Crystal & Space group & Case & Theory & Remark & Maximum zone-center phonon frequency (no LO-TO splitting) [cm-1] & experimental value \\
\hline
dhcp palladium & P6$_{3}$/mmc & +2% (0001) biaxial strain & MEAM (force field) & without LO-TO splitting & 199 & - \\
Fe2RuNi2 & R-3m & - & MACE-MPA-0 (machine-learned potential) & without LO-TO splitting & 255 & - \\
PtAgCuTa intermetallic & Pmmm & - & EAM (force field) & without LO-TO splitting & 203 & - \\
As$_{2}$S$_{2}$Te & I4$_{1}$md & - & PET-OMat-S (machine-learned potential) & without LO-TO splitting & 369 & - \\
NiAuSn$_{6}$Bi$_{2}$ intermetallic & P2 & - & PET-OMat-S (machine-learned potential) & without LO-TO splitting & 161 & - \\
bismuth antimonide (BiSb) & R3m & under uniaxial strain of +4.5% in the [0001] direction & DFT (PBEsol) & without LO-TO splitting & 130 & - \\
rocksalt strontium sulfide & - & - & DFT (PBEsol) & without LO-TO splitting & 185 & zone-centre TO phonon = 194 cm⁻¹ (NaCl type) \\
ZrNiGe$_{2}$Si$_{2}$ & F222 & - & PET-OMat-S (machine-learned potential) & without LO-TO splitting & 305 & - \\
β-silver aluminate & - & - & DFT (PBEsol) & without LO-TO splitting & 851 & AgAlO2 (3-layer polytype, R-3m): highest zone-centre phonon = 711 cm⁻¹ (powder, Raman) \\
indium fluoride (InF$_{3}$) & Pm$\bar{3}$m & using the ScF$_{3}$ cell parameters & CHGNet 0.3.0+D3(BJ) (machine-learned potential) & without LO-TO splitting & 584 & - \\
yttrium aluminum gallium nitride (YAl$_{3}$Ga$_{2}$N$_{6}$) & P3m1 & -1.2% (0001) biaxial strain & PET-OMat-S (machine-learned potential) & without LO-TO splitting & 733 & - \\
trigonal tellurium & P3$_{1}$21 & under uniaxial strain of +2.4% in the [1$\bar{1}$00] direction & MACE-MPA-0+D3(BJ) (machine-learned potential) & doubtful: it relaxed to a cell whose proportions differ from the given one's by over 8%; without LO-TO splitting & 96 & unstrained Te (P3221): highest zone-centre phonon = 142 cm⁻¹ (Raman) \\